Simulation summary

rubidium calcium tin telluride Rb$_2$CaSnTe$_4$ (space group I$\bar{4}$2m) by PBEsol => G$_H$ 7.62 GPa, Hill-averaged Young's modulus 19.85 GPa, elastic stiffness c11 29.63 GPa, elastic stiffness c12 6.83 GPa, elastic stiffness c13 9.40 GPa
Ag$_3$PS$_4$ (space group I$\bar{4}$2m) by HSE12s => theoretical smallest valence-to-conduction band gap at the same k-point 2.689 eV; vs experimental value: Ag3PS4 (Pmn21): band gap 2.43 eV (powder, diffuse reflectance)
HfSeTe (space group C2) by rev-vdW-DF2 (remark: doubtful: it relaxed to a cell whose proportions differ from the given one's by over 8%) => average DOS within approximately ±0.2 eV of the Fermi level 0.187 states/eV per atom
AsOF (space group P2$_1$), biaxially strained by -0.5% in the (010) plane by HSE12 => theoretical VBM–CBM gap 5.40 eV